DFT results

We ran r²SCAN+rVV10 on Sr2PdO3 (Immm, orthorhombic) and found that its energy of formation is -2.3 eV per atom. When Zn2GeO4 (R-3) is calculated with derived from HSE06, and from the Bethe-Salpeter equation (on r²SCAN's bands, from G0W0's gap), with any spin-orbit correction, the photon energy of the first bright exciton, with its try's spin-orbit shift is 4.57 eV. We ran HSE06 on In3AlBi4 (P-43m, cubic) and found that its net moment is 0.0 μB per atom. We ran r²SCAN on YAuIn2 (Cmcm, orthorhombic) and found that its density is 9.35 g/cm³, its energy above competing phases is 47 meV/atom, its cohesive energy is 3.72 eV/atom and its states at Fermi level is 0.40 per eV per atom. When Tm2CuO4 (P2_1/c, monoclinic) is calculated with r²SCAN+U (remark: 4f moments left out), the largest atomic moment is 0.57 μB, the magnetisation is 0.00 T and the lead of parallel spins over the best other order is -152 meV per magnetic atom. We ran r²SCAN+rVV10 on HgCd4Te5 (I-4) and found that its shear modulus is 14 GPa and its Young's modulus is 37 GPa. We ran r²SCANh on calcite LuBO3 (R-3c) and found that its volume is 11 Å³ per atom. Measurements on LuBO3 (R-3c) find a volume of 11.31 Å³/atom (diffraction). When PbFCl-type BaIF is calculated with r²SCAN, the lattice thermal conductivity along a at 300 K by the Boltzmann equation in r2SCAN is 1.93 W/(m K), the lattice thermal conductivity along b at 300 K by the Boltzmann equation in r2SCAN is 1.93 W/(m K), the lattice thermal conductivity along c at 300 K by the Boltzmann equation in r2SCAN is 1.03 W/(m K), the free path beyond which half of the heat is carried at 300 K by the Boltzmann equation in r2SCAN is 7.6 nm, the mean lattice thermal conductivity with one isotope of each element at 300 K by the Boltzmann equation in r2SCAN is 1.63 W/(m K) and the share of the heat-carrying phonons' scattering that is by four-phonon collisions at 300 K by the Boltzmann equation in r2SCAN is 16.5 %. We ran PBEsol on Pb2CrO5 (C2/m, monoclinic) (compare: mixture) and found that its volume in PBEsol is 16.01 Å³ per atom and its formation energy in PBEsol is -1.583 eV per atom. As measured, it has a volume of 16.03 Å³/atom (diffraction) and a formation enthalpy of -1172 kJ/mol (298.15 K, acid solution calorimetry). We ran Boltzmann equation in r²SCAN on Sr2Sn (Pnma, orthorhombic) and found that its share of the lattice thermal conductivity that is tunnelling between modes at 300 K by the Boltzmann equation in r2SCAN is 11.88 %, its ratio of the best direction's lattice thermal conductivity to the worst's at 300 K by the Boltzmann equation in r2SCAN is 1.06, its lattice thermal conductivity in r2SCAN at 300 K in the worst direction is 1.02 W/(m K), its mean width of the phonons, as a share of their frequency, at 300 K by the Boltzmann equation in r2SCAN is 2.04 % and its mean lattice thermal conductivity at 300 K by the Boltzmann equation in r2SCAN is 1.06 W/(m K). We ran r²SCAN on Y3Co3Ga8 (Immm) and found that its density is 6.97 g/cm³, its energy above competing phases is 44 meV/atom, its cohesive energy is 4.03 eV/atom and its states at Fermi level is 0.31 per eV per atom. When Y2CSe (P6_3/mmc, hexagonal) is calculated with r²SCAN, the energy of formation is -1.4 eV per atom.